compound, symmetry, system, functional, remark, result, experiment
Ag2KCsO4, C2, "-3% biaxial strain in the (001) plane, other dimensions held", SCAN+rVV10, -, "energy relative to the unstrained cell 8.516 meV/atom; mean in-plane stress, positive in tension -2.040 GPa", -
MoZrN2, Amm2, -, LDA, -, density of states within about 0.2 eV of the Fermi level 0.297 states/eV per atom, -
AgScTe2, P-3m1, -, PBEsol, without LO-TO splitting, highest zone-center phonon 225 cm-1, -
SnPbNa2Cl6, R3, -3% uniaxial strain along [0001], HSE06+BSE, -, binding energy of the lowest direct exciton 0.851 eV; energy of the lowest bright exciton 3.607 eV; refractive index at 589 nm with excitons 2.244, -
Ga4BAs5, I-4, -, vdW-DF3-opt1, -, calculated band gap 0.9 eV, -
rhombohedral bismuth ferrite, R3c, +1% biaxial strain in the (10-10) plane, PET-OMat-S (machine-learned potential), without LO-TO splitting, highest zone-center phonon 615 cm-1, "unstrained BiFeO3 (rhombohedral R3c): highest zone-centre phonon = 525 cm⁻¹ (bulk sample, E mode, Raman spectroscopy)"
Ca2PdO4, Cmmm, -, B3LYP+SOC, -, volume 15 Å³/atom, -
BiYCd2O6, R3, -, vdW-DF3-opt2, -, calculated smallest direct gap 0.960 eV, -
HgCdMg2Te4, Pm, -, r2SCAN, -, formation energy -0.6 eV/atom, -
Sn4Mn, Im-3m, -, MACE-MPA-0 (machine-learned potential), -, longitudinal speed of sound in a polycrystal 3.404 km/s; transverse speed of sound in a polycrystal 1.996 km/s; elastic Debye temperature 225.1 K, -
Au2SrBa4S2O6, C2/m, -, HSE06, doubtful: it includes the strain energy of another functional's geometry, energy of mixing from Ba4SrAu2O8 and Ba4SrAu2S8 in the I4/mmm structure 64.28 meV/atom, -
Zr3VP4, P3m1, -, PBEsol, -, density of states within about 0.2 eV of the Fermi level 0.597 states/eV per atom; shear modulus (Hill average) 88.83 GPa; Young's modulus (Hill average) 223.1 GPa; elastic constant C11 230.0 GPa; elastic constant C12 104.7 GPa; elastic constant C13 109.1 GPa, -
K3Au3H4F2, Cm, -, PBEsol, -, density 4.943 g/cm³; mean distance to the nearest neighbour 1.906 Å; lattice constant a 7.578 Å; lattice constant b 12.38 Å; lattice constant c 5.958 Å; β of the conventional cell 115.6 °, -
Sn2AlLa, P-3m1, -, PET-MAD-S 1.6 (machine-learned potential), -, shear modulus (Hill average) 20.03 GPa; Young's modulus (Hill average) 54.03 GPa; elastic constant C11 92.32 GPa; elastic constant C12 48.31 GPa; elastic constant C13 44.51 GPa; elastic constant C33 79.37 GPa, -
hexagonal cadmium telluride, -, -, HSE06, -, lattice constant a 4.637 Å; lattice constant c 7.597 Å; density 5.634 g/cm³; mean distance to the nearest neighbour 2.842 Å; shortest distance from Cd to its first shell of neighbours 2.842 Å; longest distance from Cd to its first shell of neighbours 2.846 Å, "a = 4.58, c = 7.5 Å (wurtzite), density = 5.9 g/cm³ (wurtzite, 300 K)"
MoCu, Pmma, -, PBEsol, -, density of states within about 0.2 eV of the Fermi level 0.738 states/eV per atom; mean Fermi velocity 3.775 10⁵ m/s, -
fcc iridium, -, -1.5% uniaxial strain along [111], PBEsol, -, volume 14 Å³/atom, unstrained Ir (Fm-3m): volume = 14.15 Å³/atom (diffraction)
Zn2HgMgSe4, I-42m, -, HSE06, -, elastic constant C33 76.57 GPa; elastic constant C44 29.87 GPa; Poisson's ratio (Hill average) 0.326; longitudinal speed of sound in a polycrystal 3.921 km/s; transverse speed of sound in a polycrystal 1.993 km/s; elastic Debye temperature 226.2 K, -
HgGeF6, R-3, -, PBEsol+D3, without LO-TO splitting, highest zone-center phonon 587 cm-1, -
Sc2GaAlN4, P3m1, -, PBEsol, -, static dielectric constant 12, -
SnZn2SiSb2P2, P1, -, PET-MAD-S 1.6 (machine-learned potential), -, shear modulus (Hill average) 35.25 GPa; Young's modulus (Hill average) 88.39 GPa; highest zone-centre vibration of the computed cell 421.8 cm⁻¹; energy of mixing from Zn2SnSiP4 and Zn2SnSiSb4 in the I-4 structure 37.30 meV/atom; Poisson's ratio (Hill average) 0.254; longitudinal speed of sound in a polycrystal 4.665 km/s, -
PdFe3B2, Fmm2, -, HSE06, -, volume 10 Å³/atom, -
InK2I5, C2, -, PET-MAD-S 1.6 (machine-learned potential), -, shear modulus (Hill average) 2.98 GPa; Young's modulus (Hill average) 7.88 GPa; Poisson's ratio (Hill average) 0.320; longitudinal speed of sound in a polycrystal 1.804 km/s; transverse speed of sound in a polycrystal 0.928 km/s; elastic Debye temperature 84.23 K, -
open-framework silicon (Si24), -, -, r2SCAN, -, bulk modulus 85 GPa, "bulk modulus = 91 GPa (powder, synchrotron X-ray diffraction in a diamond anvil cell)"
YPt2Al3, P6/mmm, -, PBEsol, -, density of states within about 0.2 eV of the Fermi level 0.410 states/eV per atom; shear modulus (Hill average) 75.98 GPa; Young's modulus (Hill average) 193.2 GPa; elastic constant C11 219.4 GPa; elastic constant C12 84.87 GPa; elastic constant C13 91.11 GPa, -
Be3Zn2Te5, R3m, -, r2SCAN, -, density 5.282 g/cm³; mean distance to the nearest neighbour 2.496 Å; lattice constant a 4.132 Å; lattice constant c 50.76 Å; mean distance from the Te site to its 4 nearest neighbours 2.535 Å, -
α-GeTe, R3m, -1% uniaxial strain along [1-100], LDA, -, "energy relative to the unstrained cell 0.670 meV/atom; uniaxial stress, positive in tension -0.827 GPa", -
Al3BN4, P-43m, -0.5% biaxial strain in the (110) plane, LDA, -, "energy relative to the unstrained cell 0.769 meV/atom; mean in-plane stress, positive in tension -2.754 GPa", -
CdMg2S3, I-4m2, -, PBEsol, -, bulk modulus 59 GPa, -
CdAg2SiSe4, I-42m, -1% uniaxial strain along [001], SevenNet-l3i5+D3(BJ) (machine-learned potential), -, "energy relative to the unstrained cell 0.184 meV/atom; uniaxial stress, positive in tension -0.224 GPa", -
AlNi6Hf, P4/mmm, -, PBEsol, -, lowest optical phonon at the zone centre (negative if imaginary) 129.5 cm⁻¹; resistivity from phonons at 300 K (in the basal plane) 17.68 μΩ cm; resistivity from phonons at 300 K (along c) 21.23 μΩ cm; electron-phonon coupling constant λ 0.116; electrons' mean free path at 300 K 13.95 nm, -
AlTlMn4, Cmmm, -, PET-OMat-S (machine-learned potential), -, formation energy 0.2 eV/atom, -